formula & space group & system & theory & remark & result & measured \\
\hline
monoclinic Ti$_{3}$CN$_{2}$ & #11 & neutral titanium vacancy (next to 2 C and 4 N), 24-atom cell, from the pure elements & rev-vdW-DF2 & doubtful: it includes the strain energy of another functional's geometry & formation energy 5.05 eV & - \\
rock-salt TiC(001) slab & - & 12.9 Å film & LDA & - & D(E) averaged from about 0.2 eV below to about 0.2 eV above E$_{F}$ 0.143 states/eV per atom & - \\
VNi$_{2}$ & - & (001) surface slab, about 8 Å thick & r2SCAN & - & E$_{vac}$ − E$_{F}$ 4.95 eV & - \\
W2Se3Te & Pmn21 & sheet, 1 layer & LDA & - & m$_{h}$* (harmonic average over directions) 0.410 m₀ & - \\
tetragonal FeCoNi & #107 & - & PET-OMat-S (machine-learned potential) & - & G$_{VRH}$ 56.03 GPa; Young's modulus E in the Hill approximation 151.4 GPa; c$_{11}$ 316.0 GPa; c$_{12}$ 65.42 GPa; c$_{13}$ 130.7 GPa; c$_{33}$ 244.3 GPa & FeCoNi (alloy, Fm-3m): Young's modulus 174 GPa (isotropic average from single-crystal sound velocities); FeCoNi (Fm-3m): shear modulus 60 GPa (polycrystal) \\
trigonal TiSiC$_{2}$ & #156 & - & PET-OMat-S (machine-learned potential) & without LO-TO splitting & ω$_{max}$(Γ) 806 cm⁻¹ & - \\
tetragonal Nb$_{3}$B$_{2}$ & #127 & - & PBEsol & - & unit-cell parameter a 6.164 Å; length of lattice vector c 3.267 Å; mass density 8.037 g/cm3; ⟨d$_{NN}$⟩ 2.216 Å; min. internuclear distance 1.845 Å & a = 6.185, c = 3.281 Å (U3Si2 type), density 7.906 g/cm³ (X-ray density) \\
monoclinic MgSiO$_{3}$ & #12 & neutral interstitial fluorine atom, 30-atom cell & PBEsol & doubtful & net spin magnetisation per cell 0.500 μB; maximum local spin moment 0.175 μB & - \\
fcc Li & - & - & LDA & - & bulk modulus B 15 GPa & Li (bcc, Im-3m): bulk modulus 11.6 GPa (298 K) \\
monoclinic ordered Zr$_{0.5}$Ti$_{0.5}$Si(010) slab & #11 & 5.5 Å film & PBEsol & - & D(E) averaged from about 0.2 eV below to about 0.2 eV above E$_{F}$ 0.545 states/eV per atom & - \\
rhombohedral ordered InP$_{0.5}$Sb$_{0.5}$(11$\bar{2}$0) slab & #160 & 6.6 Å film & RPBE & - & conduction band minimum below the vacuum level 4.26 eV & - \\
2H-Ag(11$\bar{2}$0) slab & - & 7.3 Å film & LDA & doubtful: it includes the strain energy of another functional's geometry & specific surface energy 1.30 J m⁻² & Ag (Fm-3m): mean surface energy 1.14 J/m² (crystal-vapour) \\
trigonal ordered Cd$_{0.5}$Zn$_{0.5}$Te & #156 & - & HSE06@PBE & - & calculated E$_{g}$ (direct) 1.350 eV & - \\
SnSSe & P3m1 & sheet, 5 layers & PBE+D3(BJ) & doubtful & conduction band minimum below the vacuum level 5.56 eV & - \\
rhombohedral MnFe$_{3}$ & #166 & - & PET-OMat-S (machine-learned potential) & - & volume per atom 10.7 Å^3/atom & - \\
W2Mo2Te5Se3 & - & sheet & PET-MAD-S 1.6 (machine-learned potential) & - & ΔE$_{mix}$ vs. isostructural 2D WMoTe$_{4}$ and 2D WMoSe$_{4}$ 14.66 meV atom⁻¹ & - \\
orthorhombic PtSi & Pnma & (100) surface, 11.2 Å film & PBEsol & - & specific surface energy 1.76 J m⁻² & - \\
cubic CoFe & #221 & - & PBEsol & - & enthalpy of formation -0.03 eV atom⁻¹ & - \\
Cs4Pb4Br11Cl & Pm & - & PBEsol & - & average Br nearest-neighbor distance 2.971 Å; average Cl nearest-neighbor distance 2.949 Å & - \\
ZnSe(110) slab & - & 16.2 Å film & Stillinger-Weber (force field) & - & specific surface energy 0.95 J m⁻² & surface energy 0.6 J/m² ((110) face, fracture energy, fracture experiments) \\
orthorhombic CoNi$_{2}$B$_{3}$ & #38 & neutral boron vacancy (site 3 of 4), 36-atom cell, from the pure elements & PBE & - & formation energy 0.28 eV & - \\
rhombohedral PbMgSSe & #160 & gallium replacing lead, 1 in 7 & PET-OMat-S (machine-learned potential) & - & substitution energy E$_{sub}$ 0.73 eV & - \\
cubic KNaTiF$_{6}$ & #216 & barium replacing potassium, 1 in 4 & LAK & - & calculated largest E$_{g}$ near the Fermi energy 5.375 eV; calculated electronic gap between occupied and empty levels 0.000 eV & - \\
triclinic BiSbSeTe$_{2}$ & #2 & neutral antimony self-interstitial, 30-atom cell, from the pure elements & r²SCAN+D4 & doubtful: it includes the strain energy of another functional's geometry & formation energy 2.26 eV & - \\